Simulation summary

| Compound | Space group | Case | experimental value | Functional | Remark | Result |
|---|---|---|---|---|---|---|
| Cs4BaBr6 | R-3c | +3.6% uniaxial deformation along [11-20] | - | DFT-PBEsol | - | cell volume per atom 41.7 Å3/atom |
| SrCaTi2O6 | P4mm | (001) plane strained biaxially by +3.6%, remaining dimensions unchanged | - | DFT-r2SCAN | - | ΔE vs. the undeformed cell 37.55 meV per atom; average of the two in-plane principal stresses (tension taken as positive) 13.47 GPa |
| ScGdO3 | P3m1 | - | - | MACE-MPA-0 (machine-learned potential) | - | lowest optical-branch frequency at the BZ center (negative for an imaginary mode) 134.5 cm-1 |
| BaBrI | F-43m | - | - | PBE+D3 | - | cell volume per atom 43.2 Å3/atom |
| KNbO3 | Pm-3m | - | - | DFT-PBE | doubtful | average electron effective mass 0.39 mₑ |
| ScInN2 | P3m1 | at 5 gigapascals | - | DFT-PBE | - | calculated lowest direct bandgap 1.523 eV |
| CaSbI | Fmmm | - | - | PET-MAD-S 1.6 (machine-learned potential) | - | cell volume per atom 33.0 Å3/atom |
| InCu7O4 | P2/m | ε_biax = +1.5% in the (100) plane | - | PBE+U | - | average electron effective mass 0.28 mₑ |
| GeSi2N4 | Imma | ε_biax = +1.6% in the (001) plane | - | DFT-PBE | - | largest Si–ligand distance in the first coordination shell 1.954 Å; strain component in the direction normal to (001) -1.152 % |
| Ti2NF2Cl | Pmmm | -2% uniaxial deformation along [010] | - | DFT-PBEsol | - | calculated electronic band gap 0.00 eV |
| rock-salt SrTe | Fm-3m | -1.2% uniaxial strain along [001] | unstrained SrTe (Fm-3m): smallest direct gap = 3.6 eV (optical spectroscopy) | DFT-HSE06 | - | calculated electronic band gap 2.59 eV |
| MoRu2Al | Fm-3m | - | - | DFT (LDA) | - | calculated density 9.917 g/cc; mean NN distance 2.605 Å; lattice parameter a 6.016 Å; ⟨d⟩ from the Ru site to its 8 NNs 2.605 Å |
| HfTiGe2Si2 | F222 | ε_biax = -1.2% in the (001) plane | - | DFT-r2SCAN | - | cell volume per atom 15.6 Å3/atom |
| Sr2AsF | P4/mmm | ε_biax = -3% in the (001) plane | - | SevenNet-l3i5 (machine-learned potential) | - | ΔE vs. the undeformed cell 17.00 meV per atom; average of the two in-plane principal stresses (tension taken as positive) -3.668 GPa |
| B2 NiAl | - | - | shear modulus = 71.5 GPa (polycrystal, 295 K), Young's modulus = 190 GPa, C11 = 204.6 GPa (single crystal), C12 = 135.4 GPa (single crystal) | DFT-PBEsol | - | N(E) within ~0.2 eV of EF 0.414 states/eV per atom; average band velocity magnitude at EF 7.346 10⁵ m/s; GH 78.01 GPa; Hill Young's modulus EH 203.6 GPa; C11 223.4 GPa; C12 149.6 GPa |
| SrMnPb2 | I4/mmm | - | - | PET-OMat-S (machine-learned potential) | not the ground state | C44 11.55 GPa; Hill-averaged Poisson ratio 0.296; longitudinal sound velocity vl (polycrystalline) 2.439 km s⁻¹; transverse sound velocity vt of the polycrystalline aggregate 1.314 km s⁻¹; θD^el 139.2 K |
| Li2TaNbO6 | R3 | - | - | DFT-PBEsol | - | harmonic mean of the directional hole effective masses 2.041 mₑ |
| ZrSe2 | P-3m1 | +1% uniaxial strain along [1-100] | unstrained ZrSe2 (1T, P-3m1): band gap = 1.2 eV | GFN1-xTB (tight binding) | doubtful: it relaxed to a cell whose proportions differ from the given one's by over 8% | calculated electronic band gap 0.00 eV |
| CaPbTi2O6 | P4mm | +1.5% uniaxial deformation along [110] | - | MACE-MPA-0 (machine-learned potential) | - | cell volume per atom 13.7 Å3/atom |
| VPBr | P-6m2 | - | - | DFT (LDA) | - | E_f -0.48 eV atom⁻¹ |
| Cd2STe | P3m1 | ε_biax = +0.75% in the (0001) plane | - | Stillinger-Weber (force field) | - | lowest optical-branch frequency at the BZ center (negative for an imaginary mode) 71.96 cm-1 |
| HfSiO4 | P2 | - | HfSiO4 (hafnon (zircon structure), I41/amd): formation enthalpy = -2050.6 kJ/mol (298 K, drop solution calorimetry) | DFT-PBEsol | - | E_f -3.10 eV atom⁻¹ |
| MgCl2 | P63/mmc | - | MgCl2 (P-3m1): volume = 22.68 Å³/atom (diffraction) | PET-OMat-S (machine-learned potential) | - | cell volume per atom 26.5 Å3/atom |
| W4Se5Te3 | Pm | - | - | r²SCAN+D3(BJ) | - | cell volume per atom 22.5 Å3/atom |
| RuBiFe2O6 | R3 | - | - | DFT-PBEsol | not the ground state | calculated density 7.770 g/cc; mean NN distance 1.985 Å; lattice parameter a 5.260 Å; lattice parameter c 13.85 Å; ⟨d⟩ from the Ru site to its 6 NNs 2.023 Å |
| TaSnSi8C10 | R3m | - | - | DFT-PBEsol | - | calculated density 4.765 g/cc; mean NN distance 1.907 Å; lattice parameter a 3.151 Å; lattice parameter c 78.35 Å; ⟨d⟩ from the Ta site to its 4 NNs 2.057 Å |
| In3Al3N2As4 | P3m1 | at 1.5 gigapascals | - | optB88-vdW | - | N(E) within ~0.4 eV of EF 0.110 states/eV per atom |
| LiCo2AlO4 | C2/m | - | - | DFT-PBEsol | - | calculated electronic band gap 0.00 eV |
| HfWTa2Si4 | Pm | - | - | DFT-PBEsol | - | N(E) within ~0.2 eV of EF 0.481 states/eV per atom |
| In2Ga2SeTe3 | Fmm2 | - | - | DFT-HSE06 | - | calculated electronic band gap 0.73 eV |
| YInAl2N4 | Cm | at the lattice parameters of YInGa2N4 | - | DFT-PBE | - | harmonic mean of the directional hole effective masses 0.525 mₑ |
| Ge3Si | P63mc | - | - | GFN1-xTB (tight binding) | - | lowest optical-branch frequency at the BZ center (negative for an imaginary mode) 43.85 cm-1 |